Computed values

BiInSe3, 2D sheet, in-plane uniaxial ε = +3.6%, ⊥ shortest lattice translation, other dimensions kept constant by DFT-PBE → EA 5.1 eV
Cu2ZnSnO4 (No. 99), at p = 4 GPa by r2SCAN+D3(BJ) → unit-cell parameter a 3.792 Å, cell parameter along the c axis 6.908 Å, mass per unit volume 6.272 g/cm³, mean nearest-neighbour distance 1.971 Å, shortest Zn–X distance (X in the first shell) 1.989 Å, longest Zn bond length in the first coordination shell 1.989 Å
MgSnTa2O8 (No. 38), (010) biaxial strain, ε = +0.5% by r2SCAN0 → calculated lowest direct band-gap energy E_dir 4.914 eV
Mn2OTe (No. 156) by MACE-MPA-0 (machine-learned potential) (remark: doubtful: it relaxed to a cell whose proportions differ from the given one's by over 8%; without LO-TO splitting) → top zone-centre optical mode 411 1/cm
In3Al2GaSe6, sheet by DFT-PBEsol (remark: doubtful) → EA 4.3 eV
ZrSSe, 2D sheet by DFT-PBEsol → effective mass of electrons 0.93 mₑ
ordered Zn0.5Hg0.5S0.5Te0.5 (No. 123) by DFT-PBE → mean atomic volume 23 A^3/atom
CuAlTi2O6 (No. 146) by DFT-r2SCAN (remark: without LO-TO splitting) → top zone-centre optical mode 727 1/cm
La2BiAlO6 (P4/mmm) by rSCAN (remark: doubtful) → DOS within ~0.2 eV of EF 0.415 states/eV per atom
RuNiCoAl2 (No. 107) by MACE-MPA-0 (machine-learned potential) → heat of formation -0.2 eV atom⁻¹
MoSeTe (No. 187), (0001) biaxial strain, ε = -2.25% by PBE+D3(BJ) → strain energy Es 14.12 meV atom⁻¹, average in-plane normal stress (+ tensile, − compressive) -4.676 GPa
B2 CoFe (No. 221), at p = 3 GPa by DFT-PBE (remark: without LO-TO splitting) → top zone-centre optical mode 261 1/cm
LaRu2Cd2B (No. 123), (001) biaxial strain, ε = +1.5% by DFT-PBEsol → mean atomic volume 18 A^3/atom
FeNi2O3 (No. 164) by DFT-PBEsol (remark: not the ground state) → heat of formation -0.7 eV atom⁻¹
In4Te2SeS, sheet, -1.5% uniaxial strain along a shortest lattice vector by HSE06@PBE → calculated energy gap 1.5 eV
CdS (No. 186) by PW91 → hole effective mass (harmonic mean over directions) 0.314 mₑ; vs experimental value: CdS (wurtzite, P63mc): hole mass 0.8 m_e
In4PN3 (No. 215) by optB86b-vdW → mean atomic volume 18 A^3/atom
KLiSO (No. 156) by revPBE → effective mass of electrons 0.89 mₑ
tetragonal perovskite BaTiO3 by CHGNet 0.3.0 (machine-learned potential) → mean atomic volume 13 A^3/atom; vs experimental value: volume 12.81 Å³/atom (298 K, diffraction)
hexagonal CdTe (No. 186) by DFT-PBEsol → second-order elastic constant C33 72.28 GPa, second-order elastic constant C44 11.84 GPa, Poisson's ratio νH in the Hill approximation 0.349, aggregate compressional wave velocity VP 3.214 km s⁻¹, transverse wave speed cT in a polycrystalline solid 1.548 km s⁻¹, Debye temperature from elastic constants 160.1 K; vs experimental value: CdTe (zincblende, F-43m): Poisson's ratio 0.41, longitudinal speed of sound 3.35 km/s, transverse speed of sound 1.7 km/s (300 K), Debye temperature 160 K (calorimetric, low-temperature limit)
In2AlP3 (P3m1) by MACE-MPA-0 (machine-learned potential) → mean atomic volume 25 A^3/atom
RuAgCu (No. 156) by PET-OMat-S (machine-learned potential) → second-order elastic constant C44 44.85 GPa, Poisson's ratio νH in the Hill approximation 0.335, aggregate compressional wave velocity VP 4.818 km s⁻¹, transverse wave speed cT in a polycrystalline solid 2.398 km s⁻¹, Debye temperature from elastic constants 328.8 K
NbOI2 (No. 5) by MACE-MPA-0+D3(BJ) (machine-learned potential) → lowest zone-center optical phonon frequency (negative if imaginary) 47.22 1/cm
AgSe3 (No. 229) by PET-OMat-S (machine-learned potential) → mean atomic volume 21 A^3/atom